Measurements on In8RhLa2 (P4/mmm) find a = 4.698, c = 12.344 Å (293 K, diffraction).
Q: What does r²SCAN give for In8RhLa2 [P4/mmm]?
A: The a is 4.725 angstrom, the cell length c is 12.44 angstrom, the mass per unit volume is 7.765 g/cm3, the avg. NN distance r_NN is 3.081 angstrom, the distance from rhodium to the closest atom in its first coordination shell is 2.779 angstrom and the largest Rh–ligand distance in the first coordination shell is 2.779 angstrom.

Q: What does r²SCAN give for GeSiO4 [P-42_1m] ((001) plane strained biaxially by +1.6%)?
A: The a is 4.364 angstrom, the cell length c is 5.514 angstrom, the mass per unit volume is 5.209 g/cm3, the avg. NN distance r_NN is 1.787 angstrom, the distance from oxygen to the closest atom in its first coordination shell is 1.771 angstrom and the largest O–ligand distance in the first coordination shell is 1.924 angstrom.